DFT results

A sheet of Ga2TeSe (R3m) (1 layer) was studied in PBE+D3 (remark: doubtful), where its ionisation energy equals 5.01 eV. Within LDA, an ultrathin sheet of 3R-tungsten(IV) sulfide (4 layers) (remark: doubtful) is found to have an ionisation energy of 5.14 eV. Experimentally, WS2 (R3m) has an ionisation energy of 5.74 eV (film, 1 layer). An ultrathin sheet of monoclinic SnSSe (No. 6) (2 layers) was studied in PBE+D3(BJ) (remark: doubtful), where its ionisation energy equals 5.90 eV. Within r²SCAN, the (010) surface of FeAsS (P21/c) (11.2 Å film) (remark: doubtful) is found to have an ionisation energy of 4.90 eV. the (11-20) alpha-lithium aluminium oxide surface (12.7 Å film) was studied in HSE06, where its ionisation energy equals 7.03 eV. Within revPBE+D3(BJ), the (11-20) surface of Ca3SSe2 (P-6m2) (10.2 Å film) is found to have an ionisation energy of 4.51 eV. the (311) cubic strontium boride surface (No. 221) (5.0 Å film) was studied in r²SCAN, where its ionisation energy equals 3.47 eV. Within r²SCAN, the (11-20) surface of Al2NP (P3m1) (8.7 Å film) is found to have an ionisation energy of 5.22 eV. Within PBEsol, the (10-11) hexagonal lanthanum sesquioxide surface (8.9 Å film) is found to have an ionisation energy of 2.35 eV. Within PBEsol, the (11-20) trigonal Sn<sub>2</sub>GeSeTe<sub>2</sub> surface (No. 156) (8.5 Å film) is found to have an ionisation energy of 4.60 eV. the (10-10) NiAs-type magnesium telluride surface (10.9 Å film) was studied in PBE+D4, where its ionisation energy equals 5.61 eV. An ultrathin sheet of Al<sub>2</sub>SeS was studied in PBE, where its ionisation energy equals 5.97 eV. An ultrathin sheet of CdI2-type magnesium diiodide (No. 164) (4 layers) was studied in PBE+D3, where its ionisation energy equals 6.37 eV. Within LDA, an ultrathin sheet of rhombohedral GST-124 (No. 160) (1 layer) (remark: doubtful) is found to have an ionisation energy of 4.77 eV. A (110)-cut slab of caesium chloride (about 14 Å thick) was studied in LDA, where its ionisation energy equals 5.33 eV. An ultrathin sheet of Hf<sub>2</sub>S<sub>2</sub>TeSe was studied in HSE06, where its ionisation energy equals 5.67 eV. Within RPBE, the (001) anosovite-type tritantalum pentanitride surface (15.4 Å film) is found to have an ionisation energy of 4.30 eV. In experiments on Ta3N5 (orthorhombic, Cmcm), the ionisation energy is 6.2 eV (nanostructure, UPS). The (100) surface of tetragonal SrTiO3 (I4/mcm) (11.1 Å film) was studied in r²SCAN, where its ionisation energy equals 6.48 eV. In the lab, SrTiO3 (cubic perovskite, Pm-3m) shows an ionisation energy of 7.5 eV ((001) face, photoelectron spectroscopy). Within r²SCAN, the (110) indium monoantimonide surface (4.6 Å film) is found to have an ionisation energy of 5.01 eV. In experiments on it, the ionisation energy is 4.77 eV (single crystal, (110) face, photoelectric threshold). Within r²SCAN+D3(BJ), the (010) surface of MgZnO2 (C2/m) (7.5 Å film) is found to have an ionisation energy of 4.91 eV. Within PBEsol, the (11-20) surface of Ga3As2Sb (P3m1) (4.1 Å film) is found to have an ionisation energy of 5.12 eV. Within vdW-DF-C09, the (110) surface of KH (Fm-3m) (11.9 Å film) is found to have an ionisation energy of 3.10 eV. An ultrathin sheet of rhombohedral BiSbSe<sub>3</sub> (No. 160) (1 layer) was studied in PBE+D3(BJ) (remark: doubtful), where its ionisation energy equals 5.66 eV. the (11-20) trigonal K<sub>2</sub>PtC<sub>2</sub> surface (No. 164) (7.6 Å film) was studied in HSE06@PBE, where its ionisation energy equals 3.35 eV.